Simulation summary

* RuCoNi2Si8 [P4/mmm]: DFT (r2SCAN) density of electronic states g(E) within roughly 0.4 eV on either side of the Fermi level 0.281 states/eV per atom
* Hg2Zn3S4Se [R3m], (11-20) surface, 7.9 Å film: PBE+D3(BJ) calculated Eg 1.65 eV
* Li2GaAlGe2 [R3m], neutral Al_Ga center, 24-atom cell, μi = μi(pure element): AM05 (remark: doubtful: it includes the strain energy of another functional's geometry) ΔEf 0.01 eV
* In2Ga2SSe3 [P3m1], Cd_Ga center (next to 1 Ga and 3 Se), 25% Cd substitution: PBE+D2 (remark: doubtful) M_tot per cell 0.156 Bohr magnetons, largest local magnetic moment (spin contribution) 0.052 Bohr magnetons
* NaLiNb2O6 [R3]: DFT (PBEsol) lattice parameter a 5.337 Å, lattice constant c 13.80 Å
* germanium(IV) selenide (110) surface [I-42d], thickness t = 10.7 Å: DFT-LDA E_vac − E_CBM 4.86 eV
* CuSe2 [Pnnm], (100) surface, 5.1 Å film: DFT (PBE) surface energy 0.35 J m-2
* Cs2SiF6 [Fm-3m]: DFT-LDA ΔHf -3.42 eV atom⁻¹; vs expt.: formation enthalpy = -2801 kJ/mol (298 K)
* M'-type yttrium orthotantalate, Cl_O center (4-fold site), 1/16 substitution: WC (remark: doubtful: it includes the strain energy of another functional's geometry) ΔE_sub 5.68 eV
* TiNiSi2 [Pmn21], (100) surface, 5.7 Å film: DFT (PBEsol) average nearest-neighbor distance 2.393 Å, slab thickness between the outermost nuclei 4.069 Å, shortest nearest-neighbor distance 2.288 Å
* TaNi2 [I4/mmm], (001) surface, 7.8 Å film: DFT (PBEsol) average nearest-neighbor distance 2.534 Å, slab thickness between the outermost nuclei 6.358 Å, shortest nearest-neighbor distance 2.532 Å
* Al5InP3As3 [P1]: PW91 hole effective mass (harmonic mean over directions) 0.262 mₑ
* wurtzite cuprous iodide, Zn_Cu center, 1/18 substitution: LAK (remark: doubtful: it includes the strain energy of another functional's geometry) ΔE_sub 0.95 eV
* BaTiO3 [C2221], neutral O vacancy (site 5 of 5), 30-atom cell, from the pure elements: MACE-MPA-0 (machine-learned potential) ΔEf 4.68 eV
* orthorhombic palladium monosilicide, Zn_Si center, 1/16 substitution: DFT (PBE) lattice parameter a 5.667 Å, unit cell dimension b 3.398 Å, lattice constant c 6.252 Å, doped-site bond distance d_avg, averaged over the 8 nearest neighbours 2.650 Å, relative variation of the volume per atom 0.015 %
* chromium thiobromide [Pmmn], 2D sheet, 1 layer thick: DFT-LDA ΔHf -0.88 eV atom⁻¹
* Zr2Nb3SiCN3 [Cm]: DFT (PBEsol) average distance between C and its 6 nearest neighbours 2.373 Å, average distance between Si and its 6 nearest neighbours 2.688 Å
* Mg4Ag5Cd [P4/mmm], In_Mg center (site 1 of 2), 25% In substitution: PBEsol+D3 density of electronic states g(E) within roughly 0.4 eV on either side of the Fermi level 0.260 states/eV per atom
* TaNbN [P31m]: DFT (r2SCAN) density of electronic states g(E) within roughly 0.4 eV on either side of the Fermi level 0.373 states/eV per atom
* bcc elemental iron [Im-3m]: DFT (r2SCAN) bulk modulus K 177 GPa; vs expt.: bulk modulus = 173 GPa (single crystal, from single-crystal elastic constants)
* ZrTi4N5 (001) surface [Immm], thickness t = 15.2 Å: DFT (r2SCAN) density of electronic states g(E) within roughly 0.2 eV on either side of the Fermi level 0.456 states/eV per atom
* NiFe (100) surface [C2/m], thickness t = 12.3 Å: DFT (PBE) average nearest-neighbor distance 2.456 Å, slab thickness between the outermost nuclei 10.20 Å, shortest nearest-neighbor distance 2.445 Å
* BeZn2S2Se [Imm2], (010) surface, 11.1 Å film: revPBE+D3(BJ) calculated minimum direct band gap 2.741 eV
* rubidium hexabromoantimonate(IV) [Fm-3m], (111) slab, thickness t = 18.4 Å: DFT (PBEsol) E_vac − EF 5.42 eV
* Cd3ZnS4 [P3m1], neutral V_Cd center (site 2 of 3), 32-atom cell, μi = μi(pure element): DFT (PBE) ΔEf 3.91 eV
* Li4TaBiNb2O12 [R3]: DFT (PBE) hole effective mass (harmonic mean over directions) 2.465 mₑ
* Zn3CdS4 [P-43m]: HSE06@PBE calculated Eg 3.07 eV; vs expt.: Cd0.25Zn0.75S (alloy, P63mc): band gap = 3.2 eV (film, optical absorption)
* orthorhombic tridymite (silicon(IV) oxide) [C2221], (110) slab, thickness t = 13.1 Å: PBE0@PBE calculated minimum direct band gap 4.696 eV; vs expt.: bulk SiO2 (P42/mnm): optical gap = 8.75 eV (single crystal, 290 K, optical absorption threshold)
* Ga2AlAsSb2 [P3m1]: DFT (PBE) (remark: doubtful: it includes the strain energy of another functional's geometry) ΔHf -0.21 eV atom⁻¹
* MoGeSi [I4mm]: DFT (PBEsol) second-order elastic constant C33 432.7 GPa, second-order elastic constant C44 181.8 GPa, ν_VRH 0.171, speed of sound (longitudinal, polycrystalline) 7.388 km s⁻¹, transverse acoustic velocity vT in polycrystalline form 4.654 km s⁻¹, Debye temperature (elastic) 631.7 K
* Mg2SnZnO4 [P4/mmm]: DFT (PBEsol) ΔHf -1.75 eV atom⁻¹
* HfWO4 (010) surface [Cmmm], thickness t = 10.4 Å: MACE-MPA-0 (machine-learned potential) surface energy 0.99 J m-2